Calculated properties

- BaCd2P2 (P-3m1), neutral P vacancy, 30-atom cell: DFT-PBE calculated width of the largest electronic gap close to E_F 0.823 eV, calculated electronic gap between occupied and empty levels 0.000 eV [expt.: undoped BaCd2P2 (P-3m1): band gap = 1.51 eV (extrapolated with Varshni's formula, for 0 K, by photoluminescence)]
- trigonal S6 Sn2 Ti1 (P-3m1): vdW-DF-cx calculated width of the largest electronic gap close to E_F 0.350 eV, calculated electronic gap between occupied and empty levels 0.350 eV
- orthorhombic aluminum thiophosphate (I222), point defect I_S, doped with 25% iodine: DFT-HSE06 (remark: doubtful: a missing or small moment may come from starting with too little spin, or none) calculated width of the largest electronic gap close to E_F 2.215 eV, calculated electronic gap between occupied and empty levels 0.000 eV, net spin magnetisation per cell 0.036 Bohr magnetons, max. atomic spin moment m_s 0.009 Bohr magnetons
- zinc-blende aluminium phosphide: PBE0 calculated width of the largest electronic gap close to E_F 3.125 eV, calculated electronic gap between occupied and empty levels 3.125 eV [expt.: band gap = 2.45 eV (300 K)]
- rock-salt RbF (Fm-3m), neutral F vacancy, 32-atom cell: r2SCAN0 calculated width of the largest electronic gap close to E_F 6.218 eV, calculated electronic gap between occupied and empty levels 1.710 eV, net spin magnetisation per cell 1 Bohr magnetons, max. atomic spin moment m_s 0.019 Bohr magnetons [expt.: undoped RbF (Fm-3m): band gap = 10.4 eV]
- rhombohedral Cd1 O6 Zn5 (R3), neutral point defect V_O (site 3 of 4), 24-atom supercell: SCAN calculated width of the largest electronic gap close to E_F 1.330 eV, calculated electronic gap between occupied and empty levels 1.330 eV
- NiP2O6 (C2/c), neutral Ni vacancy (site 2 of 2), 36-atom cell: DFT-r2SCAN (remark: doubtful) calculated width of the largest electronic gap close to E_F 2.960 eV
- tetragonal Ge1 Pt2 Si1 Ti2 (P-4m2): DFT-HSE06 calculated width of the largest electronic gap close to E_F 1.638 eV, calculated electronic gap between occupied and empty levels 1.638 eV
- LiBiO3 (R-3): DFT-r2SCAN calculated width of the largest electronic gap close to E_F 1.736 eV, calculated electronic gap between occupied and empty levels 1.736 eV [expt.: LiBiO3 (Pccn): optical gap = 1.63 eV (diffuse reflectance)]
- In2GaAl3N6 (P3m1): DFT-HSE06 calculated width of the largest electronic gap close to E_F 1.989 eV, calculated electronic gap between occupied and empty levels 1.989 eV
- alpha-silicon nitride: HSE06@PBE calculated width of the largest electronic gap close to E_F 6.171 eV, calculated electronic gap between occupied and empty levels 6.171 eV [expt.: optical gap = 5.6 eV (powder, diffuse reflectance edge)]
- trigonal Br1 P1 Zn2 (P3m1), point defect Te_P, 1-in-9 replacement: r2SCAN+rVV10 (remark: doubtful) calculated width of the largest electronic gap close to E_F 0.530 eV
- orthorhombic strontium hydride, point defect La_Sr, 1-in-8 replacement: PBE+D3(BJ) calculated width of the largest electronic gap close to E_F 2.765 eV, calculated electronic gap between occupied and empty levels 0.000 eV
- monoclinic Al2 B3 Ga1 N6 (Cm): DFT-PBEsol calculated width of the largest electronic gap close to E_F 4.060 eV, calculated electronic gap between occupied and empty levels 4.060 eV
- Ba3SnS5 (I4/mcm), neutral S vacancy (6-fold site), 36-atom cell: PBEsol0 calculated width of the largest electronic gap close to E_F 3.566 eV, calculated electronic gap between occupied and empty levels 3.566 eV
- Ge (P43212): DFT-PBEsol calculated width of the largest electronic gap close to E_F 0.272 eV, calculated electronic gap between occupied and empty levels 0.272 eV